First-principles data

DFT (PBEsol) gives CsSnI2Br [Pmmm, No. 47] a volume per atom of 42.0 Å3/atom.
MEAM (force field) predicts that CoPd5 [R32] (-1% biaxial strain in the (0001) plane) has an E_strained − E_unstrained of 3.795 meV/atom and a ⟨σ_∥⟩ (tension positive) of -4.506 GPa.
DFT (LDA) gives ZrTi2SnS8 [P2, No. 3] (with the lattice vectors of ZrTi2SnSe8) a computed band-gap energy of 0.00 eV.
HSE06+D3(BJ) gives C2H5N3O3 [Cc, No. 9] an electron effective mass m* of 2.05 m_0.
DFT (PBEsol) gives Fe7Co5PtNi [P4mm, No. 99] a volume per atom of 11.3 Å3/atom.
RPA@r2SCAN predicts that ordered Mg0.5Cd0.5O [Pmmn, No. 59] has a ΔH_f of -2.10 eV per atom.
hybrid DFT (HSE06) predicts that Pt2Ge3Se5 [R-3m, No. 166] (P = 12 GPa) has a volume per atom of 17.6 Å3/atom.
SOGGA predicts that HgBe3S3Te [R3m, No. 160] has a mean density of states in a window of roughly ±0.2 eV centred on E_F of 0.212 states/eV per atom, an elastic constant C11 of 128.6 GPa, an elastic constant C12 of 53.14 GPa, an elastic constant C13 of 10.83 GPa, an elastic constant C33 of 54.00 GPa and an elastic constant C44 of -9.71 GPa.
r2SCAN-L gives Ti4InPbN2 [P-6m2, No. 187] ((0001) plane strained biaxially by -1.2%) a volume per atom of 14.7 Å3/atom.
In the lab, C6H3I3 (P212121) at ambient pressure shows a volume of 18.62 Å³/atom (161 K, diffraction). rev-vdW-DF2 gives C6H3I3 [P212121, No. 19] (P = 6 GPa) a volume per atom of 14.5 Å3/atom.
DFT (r2SCAN) predicts that TaCrAl6 [P4/mmm, No. 123] (remark: doubtful) has a volume per atom of 15.1 Å3/atom.
DFT (PBEsol) gives Cr4Zn2CN [P-3m1, No. 164] a lattice parameter a of 2.781 Å, a c-axis lattice parameter of 12.69 Å, a mass per unit volume of 7.125 g cm⁻³ and an average nearest-neighbor distance ⟨d_NN⟩ of 2.105 Å.
rev-vdW-DF2 predicts that ZrTeSe4 [C2/m] has a volume per atom of 26.6 Å3/atom.
PET-OMat-S (machine-learned potential) gives SrNi2O6 [P-31m, No. 162] (with the lattice vectors of SrPt2O6) a compression modulus of 36 GPa.
rev-vdW-DF2 gives Mo3SSe3Te2 [Cm, No. 8] a mass per unit volume of 6.800 g cm⁻³, an average nearest-neighbor distance ⟨d_NN⟩ of 2.519 Å, a lattice parameter a of 14.77 Å, a b lattice parameter of 3.327 Å, a c-axis lattice parameter of 8.839 Å and a β (conventional cell) of 114.1 degrees.
PET-OMAD-S (machine-learned potential) predicts that Y2WMoSi2C [Cm] (+2% uniaxial strain along [001]) has a volume per atom of 17.2 Å3/atom.
DFT (PBEsol) gives Sc6TeO12 [R-3, No. 148] (P = 4 GPa) a computed band-gap energy of 3.55 eV.
DFT (PBEsol) predicts that AgAu5In4Sb4 [P-1, No. 2] has a mean density of states in a window of roughly ±0.4 eV centred on E_F of 0.380 states/eV per atom.
DFT (r2SCAN) gives Au2AlFeO4 [R-3m, No. 166] a compression modulus of 177 GPa.
SevenNet-0 (machine-learned potential) predicts that Co5CuTi6 [Cmmm] has a ΔH_f of -0.39 eV per atom.
When SiC (R3m) is measured, the volume is 10.34 Å³/atom (diffraction). r2SCAN+SOC predicts that 84R-SiC [R3m] has a volume per atom of 10.3 Å3/atom.
DFT (r2SCAN) gives MnFe2PdPt2 [P4mm, No. 99] (with the lattice vectors of MnFe2PdNi2) a total magnetic moment per atom of 1.83 Bohr magnetons per atom.
DFT (r2SCAN) predicts that V2MoCoIr2Si3 [Amm2, No. 38] has a mean density of states in a window of roughly ±0.2 eV centred on E_F of 0.415 states/eV per atom, a spin polarization P close to the Fermi level of -9.35 % and a largest local spin magnetic moment μ_spin of 1.569 μB.
vdW-DF-cx gives C4H5N3O2 [P1, No. 1] (P = 2 GPa) a computed band-gap energy of 2.12 eV.
hybrid DFT (HSE06) predicts that Fe4Pt4Ni [I4/mmm, No. 139] (P = 16 GPa) has a total magnetic moment per atom of 1.71 Bohr magnetons per atom.
DFT (r2SCAN) predicts that Pt2PbSn [Fdd2] (remark: without LO-TO splitting) has a maximum zone-center phonon frequency (no LO-TO splitting) of 189 cm^-1.
DFT (r2SCAN) gives PbNb2S6 [P-31m, No. 162] a volume per atom of 24.0 Å3/atom.
SCAN predicts that RuAgF6 [R-3, No. 148] (+1.2% uniaxial deformation along [0001]) (remark: doubtful: the run may have ended in a false, metastable or unconverged electronic or spin state) has a largest local spin magnetic moment μ_spin of 0.370 μB.
MACE-MPA-0 (machine-learned potential) gives Ba2HfNbSe6 [P4/mmm, No. 123] a compression modulus of 60 GPa.
Measurements on PbS (phase not stated) find a band gap of 0.41 eV (bulk crystal). mBJ gives PbS [Cmcm] a computed band-gap energy of 1.65 eV.
EAM (force field) predicts that CoCu3Ti3Al [C222, No. 21] (remark: without LO-TO splitting) has a maximum zone-center phonon frequency (no LO-TO splitting) of 342 cm^-1.
r2SCAN+D3(BJ) gives MgCu2ZnO4 [Pmm2] a ΔH_f of -1.46 eV per atom.